Calculated properties

1. tetragonal ordered ScAuSn₀.₅Ge₀.₅ (P-4m2), neutral Sc-site vacancy (site 1 of 2), 24-atom host supercell, chemical potentials taken from the elemental phases: rev-vdW-DF2 (remark: doubtful: it includes the strain energy of another functional's geometry) ΔEf 3.27 eV
2. hexagonal C₂MoSi (P6₃mc), (11-20) face, 6.2 Å slab: PBEsol ionisation energy 4.82 eV
3. hexagonal AlBBaF₂O₃ (P-62c), La on the Ba site, dopant: La, 16.7%: PBEsol (remark: doubtful: the moment doesn't fit the electron count, so bands are partly filled on this k-mesh) net spin magnetisation per cell 0.889 μB, highest spin moment of any atom 0.434 μB
4. IrCo2 (Immm), neutral Co vacancy, under +4.5% of biaxial strain in the (010) plane, 24-atom cell: PBE mean outward relaxation of the nearest neighbours around the defect -0.021 Å, greatest distance moved by any host atom 0.135 Å
5. beta-GaSe (P63/mmc), sheet, 2 layers: HSE06@PBE ionisation energy 5.88 eV [lab value: GaSe (P-6m2): ionisation energy 5.4 eV (ultraviolet photoemission in ultrahigh vacuum)]
6. orthorhombic ordered TaAs₀.₅P₀.₅ (Imm2), (010) face, 6.8 Å slab: PBE mean NN distance 2.523 Å, slab thickness between the outermost nuclei 5.678 Å, minimum atomic pair distance r_min 2.484 Å
7. rhombohedral Al₂GaO₆Sc (R3): SevenNet-0 (machine-learned potential) formation energy -2.84 eV atom⁻¹
8. Pt3PdSi4 (P21/m): PBEsol average distance from Pd to its 10 nearest neighbors 2.663 Å